Calculated properties

r2SCAN meta-GGA predicts that CsTlIn<sub>2</sub>I<sub>4</sub> (No. 10) (remark: without LO-TO splitting) has a top optical phonon of 77 cm-1.
r2SCAN meta-GGA predicts that AgAuIn2 (P4/mmm) (at 10 GPa) has a lattice constant a of 3.612 Å, a lattice constant c of 5.723 Å, a density of 11.88 g/cm³, a mean distance to the nearest neighbour of 2.856 Å and a mean distance from the Ag site to its 8 nearest neighbours of 2.913 Å.
r2SCAN meta-GGA predicts that ZnLaPt2Al2 (P-3m1) (on the lattice of MgLaPt2Al2) has a lowest optical phonon at the zone centre (negative if imaginary) of 55.39 cm⁻¹.
GFN1-xTB (tight binding) predicts that SnSi<sub>9</sub> (No. 44) has a calculated smallest direct gap of 0.390 eV.
In experiments on WP (Pnma), the volume is 14.39 Å³/atom (diffraction). PET-OMat-S (machine-learned potential) predicts that MnP-type WP (Pnma) has a volume of 14.7 Å³/atom.
DFT (PBEsol) predicts that Ag3Au3Zn4 (C2/m) has a density of states within about 0.4 eV of the Fermi level of 0.254 states/eV per atom, a highest zone-centre vibration of the computed cell of 188.8 cm⁻¹ and an energy of mixing from Au3Zn2 and Ag3Zn2 in the Immm structure of -29.79 meV/atom.
HSE06 hybrid DFT gives Cu<sub>3</sub>BiS<sub>4</sub> (No. 215) a density of states within about 0.2 eV of the Fermi level of 0.205 states/eV per atom, a shear modulus (Hill average) of 25.68 GPa, a Young's modulus (Hill average) of 68.63 GPa, an elastic constant C11 of 91.09 GPa, an elastic constant C12 of 59.13 GPa and an elastic constant C44 of 35.30 GPa.
r2SCAN meta-GGA gives Ti3Si4 (I4/mmm) a density of states within about 0.2 eV of the Fermi level of 0.817 states/eV per atom.
DFT (PBEsol) predicts that YMo<sub>5</sub> (No. 123) (in the unit cell of ScMo<sub>5</sub>) has a resistivity from phonons at 300 K (in the basal plane) of 9.582 μΩ cm, a resistivity from phonons at 300 K (along c) of 19.96 μΩ cm, an electron-phonon coupling constant λ of 0.432 and an electrons' mean free path at 300 K of 7.722 nm.
SevenNet-l3i5 (machine-learned potential) gives Ti<sub>2</sub>SiC (No. 123) a shear modulus (Hill average) of 72.56 GPa, a Young's modulus (Hill average) of 188.2 GPa, an elastic constant C11 of 243.0 GPa, an elastic constant C12 of 164.2 GPa, an elastic constant C13 of 32.24 GPa and an elastic constant C33 of 449.9 GPa.
r2SCAN meta-GGA gives LiBaOH (No. 129) a lattice constant a of 3.901 Å, a lattice constant c of 7.676 Å, a density of 4.586 g/cm³ and a mean distance to the nearest neighbour of 2.112 Å.
PET-MAD-S 1.6 (machine-learned potential) predicts that InGaSb<sub>2</sub> (No. 115) (strained +5.4% in shear between [110] and [001]) has a lowest optical phonon at the zone centre (negative if imaginary) of 38.09 cm⁻¹.
r2SCAN meta-GGA gives Li<sub>2</sub>CdSnBr<sub>6</sub> (No. 146) a hole mass (harmonic mean over directions) of 2.038 m_e, a shear modulus (Hill average) of 9.91 GPa, a Young's modulus (Hill average) of 26.33 GPa, an elastic constant C11 of 39.73 GPa and an elastic constant C12 of 20.06 GPa.
SOGGA gives SrN (No. 12) an energy of formation of -0.60 eV/atom.
DFT (PBEsol) gives InGaS<sub>2</sub> (No. 46) (remark: doubtful) a mean electronic relative permittivity of 10.29 and a long-wavelength refractive index (mean over directions) of 3.208.
DFT (PBEsol) predicts that Cu<sub>2</sub>CrScO<sub>4</sub> (No. 10) (in the unit cell of Cu<sub>2</sub>CrGaO<sub>4</sub>) has a calculated band gap of 1.43 eV.